## AlZr₃N in #63
r²SCAN results
shear modulus: 97 GPa
E: 239 GPa

## Ti2Cr3Si in P63/mmc
r²SCAN results
shear modulus: 74 GPa
E: 197 GPa

## Pt₃Tl₂S₄ in #12
r²SCAN+rVV10 results
shear modulus: 11.1 GPa
E: 30.6 GPa

## Tl2HgO2 in C2/m
r²SCAN+rVV10 results
shear modulus: 11 GPa
E: 29 GPa

## Be₂ZrHfB₂ in #47
r²SCAN results
shear modulus: 150.1 GPa
E: 350 GPa

## CdPdLi₄Ge₂ in #160
r²SCAN results
shear modulus: 33 GPa
E: 84 GPa

## LiO₃ in #44
r²SCAN+rVV10 results
shear modulus: 29 GPa
E: 73 GPa

## AlB2-type NbB₂ in #191
r²SCAN results
shear modulus: 210 GPa
E: 510 GPa
expt.: Young's modulus = 539 GPa (powder)

## PtLaB in #198
r²SCAN results
shear modulus: 17 GPa
E: 48 GPa

## hexagonal LaBr₃
r²SCAN results
shear modulus: 15 GPa
E: 39 GPa

## Ru₃Ta in #221
r²SCAN results
shear modulus: 137 GPa
E: 358 GPa

## Zn₂AcGe₂ in #139
r²SCAN+rVV10 results
shear modulus: 27 GPa
E: 71 GPa

## Ru₃ThNdSi₃ in #129
r²SCAN results
shear modulus: 66.7 GPa
E: 169 GPa

## MgFe2Ge2 in I4/mmm
r²SCAN results
shear modulus: 32 GPa
E: 86.4 GPa

## ZnPtLi₄Ge₂ in #160
r²SCAN results
shear modulus: 40 GPa
E: 102 GPa

## AlInTe₂ in #108
r²SCAN+rVV10 results
shear modulus: 17 GPa
E: 42 GPa

## UBa₃N₄ in #42
r²SCAN+rVV10 results
shear modulus: 24 GPa
E: 65 GPa

## Bi₂GeTe₄ in #166
r²SCAN+rVV10 results
shear modulus: 22 GPa
E: 54 GPa

## ZnNi₂Mn₂ in #44
r²SCAN results
shear modulus: 65 GPa
E: 169 GPa

## PtNiY₂ in #26
r²SCAN results
shear modulus: 26 GPa
E: 71 GPa

## Ag2CdSe2 in P21
r²SCAN+rVV10 results
shear modulus: 13 GPa
E: 36.1 GPa

## PtCdF₆ in #148
r²SCAN+rVV10 results
shear modulus: 17 GPa
E: 46 GPa

## CrCoO₄ in #65
r²SCAN+U results
shear modulus: 113 GPa
E: 294 GPa

## Al₃ZnSiN₅ in #1
r²SCAN results
shear modulus: 129 GPa
E: 322 GPa